First-principles data

Task: estimate the PET-OMAD-S+D3(BJ) (machine-learned potential) result for SnCdK2S4 in C2.
Answer: lowest zone-centre optic mode frequency (negative when imaginary) 51.09 cm^-1

Q: What does r2SCAN give for SnRuIrTi in I-4m2?
A: The E_form is -0.6 eV per atom.

Task: estimate the HSE06 result for OsNbLiSi in F-43m.
Answer: electron band mass 0.31 m0

Q: What does SOGGA give for Ta3ZrC4 in Cmmm?
A: The density of states within about 0.2 eV of the Fermi energy is 0.294 states/eV per atom.

Q: What does MS1 give for CoLaSi in I41md (lattice fixed to that of LaPdSi)?
A: The density of states within about 0.2 eV of the Fermi energy is 0.996 states/eV per atom.

Q: What does HSE06 give for SnSrBa in P4/nmm (remark: doubtful: it includes the strain energy of another functional's geometry)?
A: The E_form is -0.7 eV per atom.

Task: estimate the PBEsol result for Al4GaP4Sb in R3m.
Answer: lowest zone-centre optic mode frequency (negative when imaginary) 43.93 cm^-1

Task: estimate the HSE06 result for GaAl2P3 in R3.
Answer: theoretical band gap 2.4 eV

Task: estimate the HSE06 result for LiAg2SbS4 in I-4 (-0.5% uniaxial strain along [110]).
Answer: theoretical band gap 2.0 eV

Task: estimate the SevenNet-0+D3(BJ) (machine-learned potential) result for Ca3SrNb2O9 in P-3m1 (remark: without LO-TO splitting).
Answer: top zone-centre optical mode 859 cm^-1

Task: estimate the HSE06 result for Nb in Pm-3n.
Answer: theoretical band gap 0.0 eV
As measured, Nb (Im-3m) has a band gap of 0 eV (a metal, no gap).

Task: estimate the optB88-vdW result for BiSbSe3 in Pmn21.
Answer: E_form -0.3 eV per atom

Q: What does HSE06 give for Ga3V2Nb in C2/m?
A: The E_form is -0.3 eV per atom.

Q: What does r2SCAN give for AlMg2Y3 in P4/mmm (lattice fixed to that of Y3Ag2Al)?
A: The density of states within about 0.2 eV of the Fermi energy is 0.837 states/eV per atom, the ħω_p (directional average) is 2.959 eV, the intraband plasma frequency ωp (E ∥ ab) is 3.007 eV, the intraband plasma frequency ωp (E ∥ c) is 2.860 eV, the product of resistivity and electron mean free path, averaged over directions is 16.57 10⁻¹⁶ Ω m² and the ρλ figure of merit for basal-plane transport is 15.45 10⁻¹⁶ Ω m².

Task: estimate the r²SCAN+rVV10+SOC result for SnPd5P in P4/mmm.
Answer: density of states within about 0.2 eV of the Fermi energy 0.444 states/eV per atom

Q: What does PBEsol give for SnIrScMg in F-43m?
A: The bulk modulus B0 is 129 GPa.

Q: What does r²SCAN+D3(BJ)-ATM give for Li6OTe2 in P-3m1?
A: The lowest zone-centre optic mode frequency (negative when imaginary) is 96.43 cm^-1, the average electronic part of the relative permittivity is 5.287, the direction-averaged n(0) is 2.299 and the optical anisotropy Δn (ne − no) is 0.078.

Task: estimate the PET-MAD-S 1.6 (machine-learned potential) result for CsAg3Se2 in P-3m1 (remark: doubtful: it relaxed to a cell whose proportions differ from the given one's by over 8%).
Answer: mean atomic volume 33 A^3/atom
When CsAg3Se2 (C2/m) is measured, the volume is 26.02 Å³/atom (diffraction).

Q: What does MACE-MPA-0 (machine-learned potential) give for AgY2Mg in P4/mmm?
A: The VRH shear modulus G is 26.03 GPa, the Hill-averaged Young's modulus is 66.54 GPa, the second-order elastic constant C11 is 77.31 GPa, the second-order elastic constant C12 is 42.06 GPa, the second-order elastic constant C13 is 39.30 GPa and the second-order elastic constant C33 is 59.38 GPa.

Task: estimate the PBEsol result for Al2GaB2N5 in R3m.
Answer: direction-averaged hole mass mh (harmonic mean) 0.895 m0, VRH shear modulus G 117.0 GPa, Hill-averaged Young's modulus 301.3 GPa, second-order elastic constant C11 376.7 GPa and second-order elastic constant C12 194.3 GPa

Task: estimate the PBEsol result for Al3LiTi2 in Cmmm (lattice fixed to that of Ti2ZnAl3).
Answer: bulk resistivity at room temperature 20 μΩ cm

Task: estimate the HSE06 result for Zr3Ti3C4 in C2 (on the lattice of Zr3Mo3C4).
Answer: density of states within about 0.2 eV of the Fermi energy 0.416 states/eV per atom

Task: estimate the r2SCAN result for In2Cu2S3Te in C2 ([100], [010] shear strain component = +3.6%).
Answer: lowest zone-centre optic mode frequency (negative when imaginary) 64.92 cm^-1

Q: What does LDA give for Zn3HgS2Se2 in Cmm2?
A: The theoretical band gap is 0.8 eV.

Task: estimate the PBEsol result for InSc2Mg in Cmcm.
Answer: lowest zone-centre optic mode frequency (negative when imaginary) 60.09 cm^-1, electron-phonon coupling constant λ 0.144 and electronic mean free path ℓ at room temperature 8.675 nm

Task: estimate the r2SCAN result for PdTiSi in P-62m.
Answer: E_form -0.8 eV per atom

Task: estimate the PBEsol result for Ni2AlCu3 in P3m1.
Answer: mean atomic volume 11 A^3/atom

Q: What does MACE-MPA-0 (machine-learned potential) give for ZnCuAu2 in P4/mmm (remark: doubtful: it relaxed to a cell whose proportions differ from the given one's by over 8%)?
A: The second-order elastic constant C11 is 123.9 GPa, the second-order elastic constant C12 is 128.6 GPa, the second-order elastic constant C13 is 123.1 GPa, the second-order elastic constant C33 is 137.0 GPa and the second-order elastic constant C44 is 50.00 GPa.

Q: What does HSE06 give for AuRb2H5 in I4mm (+3.6% biaxial strain in (001), no Poisson relaxation)?
A: The theoretical band gap is 2.6 eV.

Q: What does LC-ωPBE give for Zn3Se2Te in Imm2 (+3% (001) biaxial strain)?
A: The theoretical band gap is 6.4 eV.

Q: What does PET-OMAD-S (machine-learned potential) give for AlGa2In2As5 in Imm2?
A: The mean atomic volume is 25 A^3/atom.

Q: What does r2SCAN give for Fe2Ir2CaSrSi4 in C222?
A: The lowest zone-centre optic mode frequency (negative when imaginary) is 113.3 cm^-1.